According to r²SCAN, HfCuGa in P63mc has a g(E_F) of 0.19 per eV per atom.
At the r²SCAN level, YbAuIn in P-62m shows a color coordinate L* of 82, a CIE 1976 a* coordinate of -1, a b* of 4 and a chroma in the CIE L*a*b* colour space of 4.
Measurements on ErBi2O4Cl (P4/mmm) find a volume of 16.37 Å³/atom (diffraction). At the r²SCAN level, tetragonal ErBi₂O₄Cl in P4/mmm shows a cell volume per atom of 16.5 Å³ per atom.
According to r²SCAN, triclinic Ba₃Si₂B₆O₁₆ in P1̄ has an electron effective mass of 0.64 mₑ.
At the r²SCAN level, KCuTeS3 in Cmcm shows a cell volume per atom of 23.0 Å³ per atom.
According to r²SCAN, CrRhPt in I4mm has a V_zz at the Cr nucleus of -0.88 ×10²¹ V/m², a (V_xx − V_yy)/V_zz at the Cr site of 0.32, an absolute value of eQV_zz/h at the chromium nucleus of 3.19 MHz, a highest ν_NQR(Cr) of 1.62 MHz, a V_zz at the Rh nucleus of 2.15 ×10²¹ V/m² and a (V_xx − V_yy)/V_zz at the Rh site of 0.22.
According to r2SCAN+rVV10, triclinic C₁₆H₂₀FNO₂ in P1 has a nearest-neighbour bond length d(C–H) of 1.08 Å, a nearest-neighbour bond length d(C–O) of 1.22 Å, a minimum C–C interatomic distance of 1.33 Å, a nearest-neighbour bond length d(C–N) of 1.35 Å and a nearest-neighbour bond length d(C–F) of 1.43 Å.
At the r²SCAN level, rhombohedral Y₈Ge₃PS₄ in R3̄m shows a ρ × λ (worst axis) of 42.4 ×10⁻¹⁶ Ω m².
According to r²SCAN, monoclinic Co₅Ga in C2/m has a stiffness matrix element C46 of 0.1 GPa.
According to r²SCAN, cubic Ba₂InTcO₆ in Fm3̄m has a cell volume per atom of 13.9 Å³ per atom.
According to r²SCAN, orthorhombic Hf₃Rh₂Si₃ in Cmcm has a color coordinate L* of 74, a CIE 1976 a* coordinate of 3, a b* of 1 and a chroma in the CIE L*a*b* colour space of 3.
At the r²SCAN level, hexagonal AgRhO₂ in P6₃/mmc shows an electron effective mass of 0.49 mₑ.
At the r2SCAN+rVV10 level, monoclinic Ca₃La₂YTe₆ in C2/m shows a number of electrons in occupied 5d states per La atom of 2.3, a number of electrons in occupied 4f states per La atom of 0.2, an occupied La 4f band center relative to the Fermi level of -2.51 eV, a number of electrons in occupied 4d states per Y atom of 2.0, a number of electrons in occupied 5s states per Te atom of 1.7 and an occupied Te 5s band center relative to the Fermi level of -12.34 eV.
At the r²SCAN level, the 193Ir Mössbauer spectrum of W5Ir6Pt in Immm shows a mean IS (vs. metallic Ir) of 0.60 mm/s.
According to r²SCAN, orthorhombic Pt₅Zn₂Sn in Pbam has a color coordinate L* of 86, a CIE 1976 a* coordinate of -1, a b* of 7 and a chroma in the CIE L*a*b* colour space of 7.
At the r²SCAN level, monoclinic SrMnS₂ in P2₁/c shows an average spin moment per Mn atom including induced moments of 4.78 Bohr magnetons.
According to r²SCAN, La6Ga5Al in Immm has a mean La Bader volume of 24.9 Å³, a mean Ga Bader volume of 29.0 Å³ and a mean Al Bader volume of 29.7 Å³.
At the r²SCAN level, tetragonal Ca₂Pd₃AgAs₄ in P4̄m2 shows a shear modulus μ of 23.0 GPa, a tensile modulus of 63.9 GPa, a lateral contraction ratio ν of 0.39, a density of 6.84 g cm⁻³, a bulk modulus of 92.9 GPa and a universal anisotropy index A^U of 0.13.
At the r²SCAN level, tetragonal Pt₅Au in P4/mmm shows an ε_2^inter(0.5 eV) of 150, an ε_2^inter(0.75 eV) of 77, an ε_2^inter(1 eV) of 50, an ε_2^inter(1.25 eV) of 39, an ε_2^inter(1.5 eV) of 29 and an ε_2^inter(2 eV) of 20.
According to r2SCAN+U, triclinic Fe₂Ti₃Sb(PO₄)₆ in P1 has a m_e* (DOS) of 24 mₑ, a conduction band effective density of states N_c at 300 K of 2.9e+21 cm⁻³, an energy separation to the next conduction band of the same spin of 0.08 eV, an energy separation to the opposite-spin conduction band minimum of 0.01 eV, a hole density-of-states effective mass of 14 mₑ and an effective density of states at the valence band edge at 300 K of 1.3e+21 cm⁻³.
At the r2SCAN+rVV10 level, monoclinic ordered Sr₁.₅Ca₀.₅PaP₃ in C2/m shows a number of electrons in occupied 6d states per Pa atom of 3.0, a number of electrons in occupied 5f states per Pa atom of 1.6, a VBM-referenced center of mass of the occupied Pa 5f partial DOS of -0.54 eV, a number of electrons in occupied 3p states per P atom of 4.2 and a VBM-referenced center of mass of the occupied P 3p partial DOS of -1.13 eV.
According to r2SCAN+rVV10, rhombohedral Sr₃Bi₂ in R3̄c has a number of electrons in occupied 6s states per Bi atom of 1.8, a VBM-referenced center of mass of the occupied Bi 6s partial DOS of -9.39 eV, a number of electrons in occupied 6p states per Bi atom of 5.0 and a VBM-referenced center of mass of the occupied Bi 6p partial DOS of -0.77 eV.
At the r2SCAN+rVV10 level, triclinic C₁₄H₆Cl₂CuN₂O₈ in P1̄ shows an E_hull of 443 meV atom⁻¹, an E_coh per atom of 5.15 eV per atom and a density of 1.95 g cm⁻³.
At the r2SCAN with spin–orbit coupling level, orthorhombic Rb₂KWO₃F₃ in Fmm2 shows a bandgap (r2SCAN, SOC included) of 3.64 eV.